First-principles data

tetragonal Ir2 Ta1 V5 [No. 115] by AM05 => DOS near E$_{F}$ (about ±0.2 eV) 0.686 states/eV per atom
Sc2Zr2Au [I4/mmm] by rev-vdW-DF2 => V/N 21.4 Å³/atom
MgCu2GeSe4 [I-42m], +3% uniaxial strain along [001], other dimensions held by r2SCAN => E$_{strained}$ − E$_{unstrained}$ 4.982 meV per atom, longitudinal stress in uniaxial tension (+) or compression (−) 2.309 GPa
tetragonal Mn1 V2 [No. 139], -1% biaxial strain in the (110) plane by PBEsol+DMFT => largest persistent d-electron local moment in the paramagnet 0.078 Bohr magnetons, largest unscreened (instantaneous) d-shell local moment 1.870 Bohr magnetons, quasiparticle mass renormalisation 1.225
rock-salt AgCl by PBEsol => single-crystal elastic constant C44 4.59 GPa, Poisson's ratio (Voigt–Reuss–Hill average) 0.435, polycrystalline P-wave velocity 3.376 km/s, polycrystalline shear wave velocity 1.148 km/s, Debye temperature from elastic constants 142.7 K [expt.: C44 6.2 GPa (295 K), Poisson's ratio 0.41 (cerargyrite), longitudinal speed of sound 3.114 km/s (rock salt, 295 K, Hill average of single-crystal elastic constants, ultrasonic pulse), transverse speed of sound 1.206 km/s (rock salt, 300 K, Hill average of single-crystal constants, ultrasonic pulse), Debye temperature 183 K (298 K, calorimetric, room temperature fit)]
hexagonal P1 Sr1 [No. 189] by PBEsol => V/N 27.5 Å³/atom [expt.: volume 28.14 Å³/atom (diffraction)]
trigonal Br3 Cs1 K2 [No. 164] by PBEsol => compression modulus 14 GPa
tetragonal Ag2 Be1 Se4 Ti1 [No. 82], at 1 GPa by SevenNet-0 (machine-learned potential) => lowest q = 0 optical phonon frequency ν$_{opt}$ (minus sign if imaginary) 16.17 cm-1